rev-vdW-DF2 gives a substitutional P impurity at the Te site (PTe) (site 1 of 5) in ordered MoS0.75Te1.25 (space group No. 156) (1 out of 15) a calculated energy separation between the highest filled and lowest empty states of 0.000 eV.
r²SCAN predicts that a substitutional Sn impurity at the Ga site (SnGa) in CuPt-ordered Ga0.5Al0.5As (1 out of 7) has a cell length a of 4.039 angstrom, a length of lattice vector c of 19.89 angstrom, an average nearest-neighbor distance at the 4-coordinate dopant site of 2.647 angstrom and a relative change in volume per atom of 2.667 %.
rev-vdW-DF2 predicts that a sheet of InGaS2 (space group R3m) (4 layers) (remark: doubtful) has an ionisation energy of 5.36 eV.
HSE gives a (10-11)-oriented surface of hexagonal-diamond Ge (10.7 Å layer with hydrogen surface passivation) a calculated direct band gap of 1.349 eV.
SevenNet-0 (machine-learned potential) predicts that a neutral Sn-on-Hf antisite (site 3 of 3) in Hf4SnGeSi2O16 (space group P-4m2) (24-atom cell, from the pure elements) has an energy of formation of 6.54 eV.
GGA-PBE gives a substitutional Fe impurity at the Ni site (FeNi) in MnP-type NiSi (6.25% Fe-doped) a density of states within about 0.4 eV of the Fermi energy of 0.303 states/eV per atom.
GGA-PBEsol predicts that a (11-20)-oriented surface of CuNi (space group No. 187) (7.4 Å slab) has a surface energy γ of 2.32 J/m^2.
r²SCAN predicts that BrCa4ClF6 (space group No. 6) has an average electron effective mass of 0.62 m0.
GGA-PBEsol predicts that a substitutional As impurity at the S site (AsS) (site 1 of 3) in Cu4Na2S3 (space group No. 12) (8.33% As-doped) has a cell length a of 15.96 angstrom, a lattice parameter b of 3.758 angstrom, a length of lattice vector c of 10.23 angstrom, an average nearest-neighbor distance at the 3-coordinate dopant site of 2.330 angstrom and a relative change in volume per atom of 1.253 %.
r²SCAN gives a neutral O vacancy (next to 2 Ti and 1 Zr) in HfZrTi2O8 (space group C222) (36-atom cell) (remark: doubtful) a total magnetic moment per cell of 2 μB.
r²SCAN gives a neutral C monovacancy (VC) (site 5 of 5) in 15R-CSi (supercell size: 70 atoms) an average outward movement of the atoms coordinating the defect site of -0.028 angstrom and a maximum atomic displacement in the host lattice of 0.052 angstrom.
GGA-PBE predicts that the (100) surface of YCuCoP2 (space group I-4m2) (7.7 Å film) has a surface energy γ of 1.39 J/m^2.
GGA-PBE gives a (001)-oriented surface of orthorhombic GeRh (13.0 Å slab) a mean nearest-neighbour (NN) spacing of 2.473 angstrom, a distance between the top and bottom atomic planes of the slab of 11.72 angstrom and a minimum atomic pair distance r_min of 2.453 angstrom.
LDA (VWN) gives a (111)-oriented surface of fcc Au (9.5 Å slab) a calculated bandgap energy of 0.00 eV. Measurements on bulk Au (Fm-3m) find a band gap of 0 eV (a metal, no gap).
GGA-PBE gives AsBi6Cl2O8PSb2 (space group No. 1) a mean atomic volume of 19.4 Å³/atom.
PBE0 gives HfZrBr6Cl2 (space group P1) a calculated bandgap energy of 4.72 eV.
RPBE predicts that a neutral Si monovacancy (VSi) in C7Si (space group No. 111) ((001)-oriented, in-plane biaxial strain of -1%, supercell size 32 atoms) has a calculated maximum gap around the Fermi energy of 0.748 eV and a calculated energy separation between the highest filled and lowest empty states of 0.000 eV.
r²SCAN gives a substitutional Co impurity at the Ru site (CoRu) in skutterudite LaP12Ru4 (1 out of 8) a density of states within about 0.4 eV of the Fermi energy of 0.170 states/eV per atom.
vdW-DF-cx predicts that IrLaSi3 (space group No. 107) has a density of states within about 0.4 eV of the Fermi energy of 0.316 states/eV per atom.
DFT-LDA predicts that a (100)-oriented surface of KLaO6Ti2 (space group No. 121) (8.2 Å slab) has an ionisation energy of 6.41 eV.
MACE-MPA-0 (machine-learned potential) gives Li4NbO12Ta3 (space group No. 146) a compression modulus of 113 GPa.
GGA-PBE predicts that Ge2PbPd4Sn (space group No. 9) has a calculated bandgap energy of 0.00 eV.
r2SCAN+rVV10 predicts that a (101)-oriented surface of L10 FeNi (space group No. 123) (10.3 Å slab) has a density of states within about 0.2 eV of the Fermi energy of 0.724 states/eV per atom, a spin polarization near the Fermi level of -58.72 % and a max. atomic spin moment ms of 3.117 μB.
GGA-PBEsol predicts that a (100)-oriented surface of anti-K2NiF4-type Ca4OP2 (6.7 Å slab) has a calculated bandgap energy of 0.00 eV.